DFT results

formula & space group & case & theory & remark & result & observed \\
\hline
Ce2GaAl4Si & Amm2 & - & SevenNet-l3i5 (machine-learned potential) & doubtful: it relaxed to a cell whose proportions differ from the given one's by over 8% & modulus of rigidity (Hill average) 33.91 GPa; Hill Young's modulus E$_{H}$ 89.09 GPa; Hill-averaged Poisson ratio 0.314; isotropic aggregate V$_{P}$ 4.957 km s⁻¹; transverse sound velocity v$_{t}$ of the polycrystalline aggregate 2.583 km s⁻¹; elastic-constant Debye temperature T$_{D}$ 317.8 K & - \\
Nb1 Te1 & P6$_{3}$/mmc & +2% biaxial strain in the (11-20) plane, other dimensions held & GGA-PBEsol & - & computed band-gap energy 0.00 eV & - \\
Cs1 Se2 Yb1 & P6$_{3}$/mmc & - & GGA-PBEsol & - & volume per atom 30.2 A^3/atom & volume = 30.84 Å³/atom (153 K, diffraction) \\
B1 Pt6 Sc2 & Fm$\bar{3}$m & - & optB88-vdW & - & formation energy from the elements -0.96 eV atom⁻¹ & - \\
Au2 Cs2 S5 Se1 & C2 & - & HSE06 hybrid DFT & - & formation energy from the elements -0.54 eV atom⁻¹ & - \\
Li2 Pb1 Si1 & F$\bar{4}$3m & - & GGA-PBEsol & - & volume per atom 20.0 A^3/atom & - \\
S1 Se2 Zn3 & P3m1 & - & HSE06 hybrid DFT & - & computed band-gap energy 2.50 eV & - \\
Mo5 Ta3 & Imm2 & at 2 GPa & r2SCAN meta-GGA & - & maximum distance from Ta to its first-shell neighbors 3.228 Å; volume strain ε$_{V}$ -0.789 % & - \\